DFT results

ordered YIn₀.₅Ga₀.₅ (P4/mmm); GGA-PBEsol; formation energy -0.59 eV/atom
BiSb₃SeTe₅, ultrathin sheet; HSE06@PBE (remark: doubtful); electron affinity 4.15 eV
PbSe (P63mc); BEEF-vdW (remark: doubtful: it relaxed to a cell whose proportions differ from the given one's by over 8%); volume 36.6 Å³/atom [expt.: PbSe (Fm-3m): volume 28.71 Å³/atom (diffraction)]
AgAl₈IrPt₄ (P2/m); GGA-PBEsol; formation energy -0.83 eV/atom
F₆PtSr (Fm-3m), +3% biaxial strain in the (001) plane; GGA-PBEsol (remark: doubtful); electron effective mass 1.69 m_e
CdClI (P2/m); rev-vdW-DF2; volume 30.5 Å³/atom
W3Si2 (P4/mbm), +2% biaxial strain in the (001) plane, other dimensions held; r2SCAN-L; theoretical band gap 0.00 eV
B₂Cu₃Dy (P6/mmm); GGA-PBEsol; magnetic moment 0.81 μB/atom